{"compound": "Na2AgFeO3", "space_group": "P21/c, monoclinic", "method": "PBE+U", "formation energy [eV per atom]": -1.41}
{"compound": "wurtzite aluminum arsenide", "space_group": "P63mc, hexagonal", "system": "lattice parameters set to GaAs values", "method": "PBE", "elastic Debye temperature [K]": 377.2, "lab value": "unstrained AlAs (sphalerite, F-43m): Debye temperature = 417 K"}
{"compound": "ScGaAl2N4", "space_group": "Pm, monoclinic", "method": "PET-MAD-S 1.6 (machine-learned potential)", "shear modulus (Hill average) [GPa]": 88.79, "Young's modulus (Hill average) [GPa]": 229.1, "Poisson's ratio (Hill average)": 0.290, "longitudinal speed of sound in a polycrystal [km/s]": 8.648, "transverse speed of sound in a polycrystal [km/s]": 4.702, "elastic Debye temperature [K]": 689.7}
{"compound": "germanium selenide", "system": "sheet, uniaxial Δa/a_0 = +1.5%, with a the shortest lattice vector", "method": "LDA", "electron affinity [eV]": 3.71}
{"compound": "Fe2PI", "space_group": "R-3m, rhombohedral", "method": "LDA", "density of states within about 0.2 eV of the Fermi level [states/eV per atom]": 1.054, "mean Fermi velocity [10⁵ m/s]": 2.035, "spin polarisation near the Fermi level [%]": -23.95, "largest spin moment on one atom [μB]": 0.775}
{"compound": "rhodochrosite (MnCO3)", "space_group": "R-3c", "method": "PBE+U", "bulk modulus [GPa]": 102, "lab value": "bulk modulus = 114 GPa (rhodochrosite, 300 K)"}
{"compound": "Ca6MnFe3O12", "space_group": "C2, monoclinic", "method": "r2SCAN", "calculated gap between filled and empty bands at the mesh's k-points, which can be wider than the band gap (0 if under 0.1 eV) [eV]": 0.61}
{"compound": "TiGe2O6", "space_group": "C222, orthorhombic", "method": "rigid-ion Morse (force field)", "volume [Å³ per atom]": 17.8}
{"compound": "lithium thioindate", "space_group": "P3m1, trigonal", "method": "PBEsol", "remark": "without LO-TO splitting", "highest zone-center phonon [cm⁻¹]": 420, "lab value": "LiInS2 (Pna21): highest zone-centre phonon = 400 cm⁻¹ (at room temperature, by infrared reflectivity, on a single crystal)"}
{"compound": "BiSbSe3", "system": "sheet", "method": "HSE06@PBE", "calculated band gap [eV]": 1.11}
{"compound": "Mg6ZnS7", "space_group": "R-3m, rhombohedral", "system": "-1.5% equibiaxial strain in (0001)", "method": "PET-OMat-S+D3(BJ) (machine-learned potential)", "energy relative to the unstrained cell [meV/atom]": 4.256, "mean in-plane stress, positive in tension [GPa]": -2.737}
{"compound": "Li2TaNbO6", "space_group": "R-3, rhombohedral", "method": "PBE", "remark": "doubtful: it includes the strain energy of another functional's geometry", "formation energy [eV per atom]": -2.65}
{"compound": "ordered In0.5Al0.5P", "space_group": "P-4m2, tetragonal", "system": "uniaxial strain ∥ [001]: -2%", "method": "GFN1-xTB (tight binding)", "lowest optical phonon at the zone centre (negative if imaginary) [cm⁻¹]": 66.26}
{"compound": "InBAsSb", "space_group": "R3m, rhombohedral", "method": "LDA", "remark": "doubtful: the gap is so narrow that the bands may be inverted", "hole mass (harmonic mean over directions) [m_e]": 0.093}
{"compound": "SnAl2GeO6", "space_group": "R3", "system": "+1.2% biaxial strain in the (0001) plane", "method": "PBE0@PBE", "calculated smallest direct gap [eV]": 3.587}
{"compound": "RhPd", "space_group": "P4/mmm, tetragonal", "method": "MACE-MPA-0 (machine-learned potential)", "volume [Å³ per atom]": 14.7}